ZnBe4S5 in I-4
functional: DFT (r2SCAN)
V/N: 15.3 A^3/atom

K4V2O7 (potassium pyrovanadate) in C2, #5, metal: K, role: anode
functional: DFT (r2SCAN)
mean K half-cell voltage on discharge to 0.05 V: 0.91 V
K storage capacity down to 0.05 V: 89 mAh/g
volume expansion on discharge to 0.05 V vs. K metal: 14 %

F7 Li2 U1 in R3m, #160
functional: DFT (r2SCAN)
remark: the magnetic order is undecided
maximum magnetic moment on an individual atom: 0.86 Bohr magnetons
saturation magnetic polarisation Js: 0.06 T
FM stabilisation energy against the most favourable competing order: 0.0 meV per magnetic atom

Mg1 Pt3 S4 in Pm-3n, #223, no spin
functional: DFT (r2SCAN)
mass density: 8.63 g cm⁻³
cohesive energy: 4.48 eV atom⁻¹
density of states at the Fermi level: 0.02 per eV per atom

Pt1 Sn1 Sr1 in Pnma, #62
functional: DFT-PBE
magnetic moment per atom: 0.00 μB per atom

Cr1 Na2 O4 Tl1 in I-42m, #121
functional: r2SCAN+U
V/N: 15.2 A^3/atom

Fe1 Hg2 O6 W1 in Imm2, #44
functional: r2SCAN+U
mass density: 8.83 g cm⁻³
energy relative to competing phases: 112 meV per atom

P1 S1 U1 in P4/nmm, #129
functional: DFT (r2SCAN)
V/N: 20.0 A^3/atom
observed: volume 19.34 Å³/atom (diffraction)

Ag1 Au1 Cl2 in P4122, #91
functional: r2SCAN+rVV10
magnetic moment per atom: 0.00 μB per atom

Ca1 Dy1 O6 V2 in P21, #4
functional: r2SCAN+U
mass density: 6.05 g cm⁻³
energy relative to competing phases: -12 meV per atom

F6 Fe1 Zr1 in P-1, #2
functional: r2SCAN+U
mass density: 3.49 g cm⁻³
energy relative to competing phases: 20 meV per atom

Ba1 N5 Pa2 V1 in Immm, #71
functional: DFT (r2SCAN)
formation enthalpy: -1.67 eV atom⁻¹